Calculated properties

chalcopyrite FeCuS2
functional: r2SCANh
calculated E_g^dir: 1.48 eV
measured: FeCuS2 (I-42d): smallest direct gap 0.76 eV (film, spectroscopic ellipsometry)

trigonal Cd2EuP2 (P-3m1)
functional: vdW-DF2
magnetization M: 1.39 Bohr magnetons per atom
measured: saturation moment per atom 1.38 μB (trigonal CaAl2Si2-type, 1.8 K, magnetometry)

orthorhombic YTe3 (Cmcm)
functional: DFT (PBE)
enthalpy of formation: -0.93 eV per atom

B2 RuAl (Pm-3m)
functional: DFT (PBEsol)
orientation-averaged shear modulus G: 115 GPa
polycrystalline elastic modulus E: 293 GPa
isotropic Poisson's ratio: 0.279
C11: 340 GPa
C12: 162 GPa
C13: 162 GPa
measured: shear modulus 106 GPa (polycrystal, experimental column of Table 8), Young's modulus 267 GPa (B2), Poisson's ratio 0.28 (polycrystal, experimental column of Table 8)

Co2TiSi (Fm-3m)
functional: DFT (PBEsol)
spin moment of cobalt: 0.98 μB
spin moment of titanium: 0.02 μB

tetragonal WSrO4
functional: DFT (PBE)
enthalpy of formation: -2.69 eV per atom
measured: formation enthalpy -1639 kJ/mol, or -2.832 eV/atom (298 K, Barin's thermochemical tables)

Ca4GdO(BO3)3 (Cm), on the r2SCAN structure
functional: HSE06 hybrid DFT
remark: on the structure from r²SCAN
high-frequency dielectric constant: 2.91

CsNbB2O6 (Pmn21)
functional: HSEsol
calculated E_g^dir: 5.15 eV

orthorhombic HfPbO3 (Pbam)
functional: BLYP
enthalpy of formation: -2.63 eV per atom

tetragonal TbB4 (P4/mbm)
functional: revPBE+D3
enthalpy of formation: -0.65 eV per atom

ottemannite Sn2S3
functional: DFT (PBEsol)
b: 3.768 Å
cell parameter along the c axis: 13.823 Å
measured: a = 8.878, b = 3.751, c = 14.02 Å (diffraction, on the paper's own axes)

orthorhombic GaLiO2 (Pna2_1)
functional: BLYP
enthalpy of formation: -2.12 eV per atom

A15 Nb3Pb (Pm-3n)
functional: rVV10
lattice parameter a: 5.413 Å
measured: a = 5.27 Å (Cr3Si type)

rutile SnO2 (P42/mnm)
functional: vdW-DF-cx
C33: 398 GPa
C44: 89.4 GPa
C66: 192 GPa
measured: C33 449 GPa (single crystal, ultrasonic pulse superposition), C44 103.7 GPa (single crystal), C66 207.4 GPa (single crystal)

C14 Cr2Ti
functional: r2SCAN meta-GGA
enthalpy of formation: 0.10 eV per atom

YbPO4 (I41/amd)
functional: DFT (PBE)
V/N: 12.1 Å³/atom
measured: volume 11.52 Å³/atom (diffraction)

monoclinic Hg2SO4 (P2/c)
functional: revTPSS
calculated band gap: 2.24 eV

BiAgCs2Br6 double perovskite
functional: r2SCAN0
remark: the highest of several
ω_LO(Γ): 178 cm⁻¹

PbVO3Cl (Pnma)
functional: optB86b-vdW
enthalpy of formation: -2.05 eV per atom

zincblende CuBr, using the r²SCAN-relaxed structure
functional: RPA
compression modulus: 44 GPa
measured: bulk modulus 36.6 GPa (powder, high-pressure neutron diffraction)

M'-type TaYO4
functional: vdW-DF2
lattice parameter a: 5.207 Å
b: 5.651 Å
cell parameter along the c axis: 5.404 Å
β: 95.84 °
measured: a = 5.109, c = 5.296 Å (powder, synchrotron X-ray diffraction, on the paper's own axes)

nine-layer rhombohedral RuBaO3
functional: optB88-vdW
remark: in its own antiferromagnetic order
magnetization M: 0.00 Bohr magnetons per atom
measured: RuBaO3 (3C cubic perovskite, Pm-3m): saturation moment per atom 0.16 μB

B20 RuGe (P2_13)
functional: SCAN
enthalpy of formation: -0.36 eV per atom

franklinite (Fe2ZnO4), at the r2SCAN+U geometry
functional: LC-ωPBE
calculated band gap: 8.11 eV
measured: optical gap 1.9 eV (spinel, indirect)